Tutton salt Tl₂Zn(SO₄)₂·6H₂O by r2SCAN shifted to the HSE06 gap -> static refractive index n(0) 1.64, high-frequency relative permittivity 2.69, index of refraction at 589 nm 1.66, static electronic birefringence 0.012, birefringence at 589 nm 0.013, Abbe's number 48; vs experiment: refractive index = 1.61 (powder, at 589 nm, middle principal value, grain immersion in white light), size of the birefringence = 0.0237 (monoclinic Tutton's salt, single crystal, at 589 nm)
K₃Ce₂NpSe₆ (space group C2/m) by r2SCAN+rVV10 shifted to the HSE06 gap -> static refractive index n(0) 2.21, high-frequency relative permittivity 4.89, index of refraction at 589 nm 2.36, static electronic birefringence 0.192, birefringence at 589 nm 0.293, photon energy at which the direct absorption coefficient reaches 1 μm⁻¹ 2.35 eV
ordered Rb₀.₅K₀.₅LiSe (space group P4mm) by r2SCAN+rVV10 shifted to the HSE06 gap -> static refractive index n(0) 1.98, high-frequency relative permittivity 3.92, index of refraction at 589 nm 2.06, static electronic birefringence 0.013, birefringence at 589 nm 0.017, Abbe's number 16
AgF₂ (silver(II) fluoride) (space group I4/mcm) by r2SCAN shifted to the HSE06 gap -> static refractive index n(0) 2.90, high-frequency relative permittivity 8.42, index of refraction at 589 nm 2.39, static electronic birefringence 0.622, birefringence at 589 nm 0.161, photon energy at which the direct absorption coefficient reaches 1 μm⁻¹ 1.09 eV
SbSCl (space group Pnma) by r2SCAN+rVV10 shifted to the HSE06 gap -> static refractive index n(0) 2.69, high-frequency relative permittivity 7.22, index of refraction at 589 nm 2.92, static electronic birefringence 0.353, birefringence at 589 nm 0.450, photon energy at which the direct absorption coefficient reaches 1 μm⁻¹ 2.73 eV
Sr₃CuRhO₆ (space group C2/c) by r2SCAN shifted to the HSE06 gap -> static refractive index n(0) 2.40, high-frequency relative permittivity 5.76, static electronic birefringence 0.523, birefringence at 589 nm 1.231, photon energy at which the direct absorption coefficient reaches 1 μm⁻¹ 1.65 eV, calculated absorption threshold measured from the band-gap energy 0.13 eV
LiPbP3O9 (space group P-1) by r2SCAN shifted to the HSE06 gap -> static refractive index n(0) 1.71, high-frequency relative permittivity 2.91, index of refraction at 589 nm 1.73, static electronic birefringence 0.041, birefringence at 589 nm 0.042, Abbe's number 52
La2Mo2O7 (space group I41/a) by r2SCAN+U shifted to the HSE06 gap -> static refractive index n(0) 2.44, high-frequency relative permittivity 5.97, index of refraction at 589 nm 2.32, static electronic birefringence 0.008, birefringence at 589 nm 0.112, photon energy at which the direct absorption coefficient reaches 1 μm⁻¹ 1.35 eV
Ca₃Si₃O₈(OH)₂ (space group P1̄) by r2SCAN shifted to the HSE06 gap -> static refractive index n(0) 1.63, high-frequency relative permittivity 2.66, index of refraction at 589 nm 1.64, static electronic birefringence 0.020, birefringence at 589 nm 0.021, Abbe's number 71; vs experiment: refractive index = 1.64 (rosenhahnite, at 589 nm, triclinic)
ZnWF6 (space group R-3) by r2SCAN+U shifted to the HSE06 gap -> static refractive index n(0) 1.60, high-frequency relative permittivity 2.55, index of refraction at 589 nm 1.62, static electronic birefringence 0.011, birefringence at 589 nm 0.019, photon energy at which the direct absorption coefficient reaches 1 μm⁻¹ 4.82 eV
Na₂SrPaF₈ (space group I4̄m2) by r2SCAN shifted to the HSE06 gap -> static refractive index n(0) 1.46, high-frequency relative permittivity 2.12, index of refraction at 589 nm 1.46, static electronic birefringence 0.013, birefringence at 589 nm 0.015, Abbe's number 90
TaNbO₅ (space group Pnma) by r2SCAN shifted to the HSE06 gap -> static refractive index n(0) 1.94, high-frequency relative permittivity 3.76, index of refraction at 589 nm 2.00, static electronic birefringence 0.036, birefringence at 589 nm 0.039, Abbe's number 21
Ca₄MnFe₃Si₁₀O₃₀ (space group P1) by r2SCAN+U shifted to the HSE06 gap -> static refractive index n(0) 1.74, high-frequency relative permittivity 3.04, index of refraction at 589 nm 1.78, static electronic birefringence 0.059, birefringence at 589 nm 0.081, photon energy at which the direct absorption coefficient reaches 1 μm⁻¹ 2.82 eV
CsK₂AsS₄ (space group I4̄2m) by r2SCAN+rVV10 shifted to the HSE06 gap -> static refractive index n(0) 1.87, high-frequency relative permittivity 3.51, index of refraction at 589 nm 1.93, static electronic birefringence 0.019, birefringence at 589 nm 0.020, Abbe's number 21
LiAgMn₂Br₆ (space group R3) by r2SCAN+U+rVV10 shifted to the HSE06 gap -> static refractive index n(0) 1.99, high-frequency relative permittivity 3.95, index of refraction at 589 nm 2.04, static electronic birefringence 0.007, birefringence at 589 nm 0.006, Abbe's number 26
MnPoI₆ (space group P3̄1m) by r2SCAN+U+rVV10 shifted to the HSE06 gap -> static refractive index n(0) 2.56, high-frequency relative permittivity 6.54, index of refraction at 589 nm 2.93, static electronic birefringence 0.123, birefringence at 589 nm 0.112, photon energy at which the direct absorption coefficient reaches 1 μm⁻¹ 2.51 eV